r2SCAN meta-GGA predicts that NiAs-type PtSb in P63/mmc has an elastic constant C13 of 102.2 GPa, an elastic constant C33 of 242.3 GPa, an elastic constant C44 of 27.25 GPa, a Drude plasma energy (mean over directions) of 6.485 eV, a Drude plasma energy (in the basal plane) of 6.524 eV and a Drude plasma energy (along c) of 6.406 eV.
DFT (PBEsol) predicts that ZrTiGe in R3m has an elastic constant C13 of 89.56 GPa, an elastic constant C33 of 167.3 GPa, an elastic constant C44 of 75.17 GPa, a Poisson's ratio (Hill average) of 0.359, a longitudinal speed of sound in a polycrystal of 4.977 km/s and a transverse speed of sound in a polycrystal of 2.337 km/s.
DFT (PBEsol) predicts that Ga2BP3 in P3m1 has an elastic constant C13 of 48.31 GPa, an elastic constant C33 of 239.7 GPa, an elastic constant C44 of 59.42 GPa, a Poisson's ratio (Hill average) of 0.233, a Vickers hardness (empirical estimate) of 9.858 GPa and a longitudinal speed of sound in a polycrystal of 6.910 km/s.
DFT (PBEsol) predicts that WTaN in P3m1 has an elastic constant C13 of 289.1 GPa, an elastic constant C33 of 452.3 GPa, an elastic constant C44 of 110.5 GPa, a Drude plasma energy (mean over directions) of 7.284 eV, a Drude plasma energy (in the basal plane) of 6.874 eV and a Drude plasma energy (along c) of 8.041 eV.
DFT (PBEsol) predicts that NbTaC in P3m1 has an elastic constant C13 of 138.8 GPa, an elastic constant C33 of 481.7 GPa, an elastic constant C44 of 103.7 GPa, a Drude plasma energy (mean over directions) of 2.990 eV, a Drude plasma energy (in the basal plane) of 2.902 eV and a Drude plasma energy (along c) of 3.159 eV.
r2SCAN meta-GGA predicts that hcp Sc in P63/mmc has an elastic constant C13 of 28.62 GPa, an elastic constant C33 of 96.82 GPa, an elastic constant C44 of 24.54 GPa, a Drude plasma energy (mean over directions) of 3.785 eV, a Drude plasma energy (in the basal plane) of 3.068 eV and a Drude plasma energy (along c) of 4.914 eV. As measured, it has a C13 of 29.5 GPa (single crystal, 300 K), a C33 of 106.2 GPa (single crystal, 300 K) and a C44 of 27.5 GPa (single crystal, 300 K).
DFT (PBEsol) predicts that CuIr in P4/mmm has an elastic constant C13 of 228.9 GPa, an elastic constant C33 of 271.0 GPa, an elastic constant C44 of 122.8 GPa, a Drude plasma energy (mean over directions) of 7.510 eV, a Drude plasma energy (in the basal plane) of 8.042 eV and a Drude plasma energy (along c) of 6.314 eV.
DFT (PBEsol) predicts that MoZrN2 in P-6m2 has an elastic constant C13 of 232.5 GPa, an elastic constant C33 of 432.6 GPa, an elastic constant C44 of 148.3 GPa, a Drude plasma energy (mean over directions) of 3.392 eV, a Drude plasma energy (in the basal plane) of 3.536 eV and a Drude plasma energy (along c) of 3.083 eV.
r2SCAN meta-GGA predicts that AgRu3 in P4/mmm has an elastic constant C13 of 175.2 GPa, an elastic constant C33 of 292.6 GPa, an elastic constant C44 of 123.7 GPa, a Drude plasma energy (mean over directions) of 6.930 eV, a Drude plasma energy (in the basal plane) of 7.728 eV and a Drude plasma energy (along c) of 4.965 eV.
DFT (PBEsol) predicts that delta-WN has an elastic constant C13 of 283.9 GPa, an elastic constant C33 of 746.1 GPa, an elastic constant C44 of 127.8 GPa, a Poisson's ratio (Hill average) of 0.306, a longitudinal speed of sound in a polycrystal of 6.312 km/s and a transverse speed of sound in a polycrystal of 3.335 km/s.
DFT (PBEsol) predicts that MgZnO2 in P4/mmm has an elastic constant C13 of 121.8 GPa, an elastic constant C33 of 280.2 GPa, an elastic constant C44 of 111.3 GPa, a Poisson's ratio (Hill average) of 0.266, a longitudinal speed of sound in a polycrystal of 7.549 km/s and a transverse speed of sound in a polycrystal of 4.260 km/s.
DFT (PBEsol) predicts that WHfC in P3m1 has an elastic constant C13 of 141.0 GPa, an elastic constant C33 of 470.5 GPa, an elastic constant C44 of 103.7 GPa, a Drude plasma energy (mean over directions) of 1.613 eV, a Drude plasma energy (in the basal plane) of 1.577 eV and a Drude plasma energy (along c) of 1.684 eV.